Task: estimate the PET-MAD-S 1.6 (machine-learned potential) result for hexagonal TaNbVN₃ (P6̄) (-4.5% isotropic strain within the (0001) plane).
Answer: volume 10.0 Å^3/atom

Task: estimate the PET-OMat-S (machine-learned potential) result for Al2NP (Pmn21) (remark: without LO-TO splitting).
Answer: highest Γ-point phonon frequency 613 cm^-1

Q: What does rev-vdW-DF2 give for monoclinic PdAuSn₆Bi₂ (P2) (+2.4% biaxial strain in (100), no Poisson relaxation)?
A: The computed band-gap energy is 0.00 eV.

Task: estimate the PBE+U result for tetragonal BaAg₂V₂O₇ (I4/mmm).
Answer: formation energy per atom -1.91 eV per atom

Q: What does r²SCAN+rVV10 give for 1T-PtTe₂?
A: The volume is 25.1 Å^3/atom.
As measured, it has a volume of 24.43 Å³/atom (diffraction).

Q: What does MACE-MPA-0+D3(BJ) (machine-learned potential) give for Na2CaZrO4 (P-1)?
A: The isotropic shear modulus μ (Hill approximation) is 60.17 GPa, the isotropic Young's modulus in the Voigt–Reuss–Hill (VRH) scheme is 147.3 GPa, the maximum zone-centre phonon frequency ω_max of the modelled cell is 600.2 cm^-1 and the relative energy vs. C2/m ordering is -11.66 meV atom⁻¹.

Q: What does PBE give for rhombohedral Li₂TaNbO₆ (R3̄) (-1.5% isotropic strain within the (112̄0) plane)?
A: The volume is 10.6 Å^3/atom.

Task: estimate the HSE06 result for orthorhombic Na₂FeO₄ (Cmcm).
Answer: maximum site-projected spin moment 1.493 μ_B